Computed values

Gd3MgRu2 [No. 123]
functional: r²SCAN
density: 8.38 g/cm³
energy above competing phases: 6 meV/atom
cohesive energy: 4.63 eV/atom
states at Fermi level: 0.53 per eV per atom

reidite (zirconium silicate) [No. 88]
functional: PBE0
calculated band gap: 6.81 eV
experiment: ZrSiO4 (amorphous): band gap = 6.0 eV

layered double perovskite BaLaCo2O6
functional: r²SCAN
volume: 11.6 Å³ per atom

TiRh4Al3 [No. 139]
functional: r²SCAN
net magnetic moment: 0.00 μB per atom

Cs2TiVF6 [No. 12]
functional: r²SCAN+U
remark: the magnetic order is undecided
largest atomic moment: 2.20 μB
magnetisation: 0.06 T
lead of parallel spins over the best other order: -126 meV per magnetic atom

NaNbN2 [No. 194]
functional: r²SCAN+rVV10
formation energy: -1.02 eV per atom

Ta2WMoC3 [R3m], no spin
functional: r²SCAN
volume: 11.7 Å³ per atom

SrCuSbOSe2 [No. 11]
functional: r²SCAN+rVV10
density: 5.94 g/cm³
energy above competing phases: -10 meV/atom
cohesive energy: 4.18 eV/atom

Ag2HgSnS4 [Pmn21]
functional: PBE
formation energy: -0.24 eV per atom

Rb2BiCl4 [No. 140]
functional: r²SCAN
density: 3.59 g/cm³
energy above competing phases: 69 meV/atom
cohesive energy: 3.00 eV/atom
states at Fermi level: 0.05 per eV per atom

Ag2BaTe2 [Pnma]
functional: HSE06
calculated band gap: 1.46 eV

Li5Nd4LuSe2S8 [No. 2]
functional: r²SCAN
volume: 22.3 Å³ per atom

LuOI [P4/nmm]
functional: r²SCAN+rVV10
net magnetic moment: 0.00 μB per atom

Ta6GeTe2 [No. 139]
functional: PBE
net magnetic moment: 0.00 μB per atom

tetragonal bismuth oxide iodide [No. 129]
functional: HSE06+D3
calculated band gap: 2.43 eV
experiment: band gap = 1.7 eV (matlockite, approximate value)

Rb2LiInF6 [No. 225]
functional: r²SCAN
shear modulus: 22 GPa
Young's modulus: 57 GPa

Na4LiF5 [No. 71]
functional: r²SCAN
net magnetic moment: 0.00 μB per atom

FeMoCl6 [Cc]
functional: r²SCAN+rVV10
volume: 23.2 Å³ per atom

Ba2CaMoO6 [No. 225]
functional: HSE06
calculated least direct gap: 3.53 eV

Rb3Pd2Sc3Se10 [No. 8]
functional: HSE06
calculated least direct gap: 1.02 eV

PbGe2F10 [No. 2]
functional: r²SCAN
formation energy: -2.62 eV per atom

CsAuO2 [I-42d]
functional: r²SCAN
formation energy: -0.86 eV per atom

FePt3 [No. 139]
functional: r²SCAN
volume: 14.7 Å³ per atom
experiment: FePt3 (Pm-3m): volume = 14.42 Å³/atom (diffraction)

NiBeB [Cmcm]
functional: PBE
shear modulus: 106.5 GPa
Young's modulus: 270 GPa

Sr2Pm4H2O7 [No. 12]
functional: r²SCAN
density: 6.10 g/cm³
energy above competing phases: 84 meV/atom

CsTbSiS4 [No. 19]
functional: GW (G0W0@r²SCAN)
remark: 4f levels left out
calculated band gap: 4.71 eV

Ca2Cu3O2Cl4 [No. 139]
functional: r²SCAN+rVV10
formation energy: -1.72 eV per atom

BaCo2Ga4 [No. 65]
functional: r²SCAN
formation energy: -0.15 eV per atom

VRe5B2 [No. 38]
functional: r²SCAN
density: 17.17 g/cm³
energy above competing phases: 13 meV/atom
cohesive energy: 7.17 eV/atom
states at Fermi level: 0.49 per eV per atom

Be2NiO4 [No. 166]
functional: r²SCAN+rVV10
formation energy: -2.04 eV per atom

Hf2Si2PSe [P4/nmm]
functional: r²SCAN
net magnetic moment: 0.00 μB per atom

La2ICl2 [No. 12]
functional: r²SCAN+rVV10
energy above competing phases: 38 meV/atom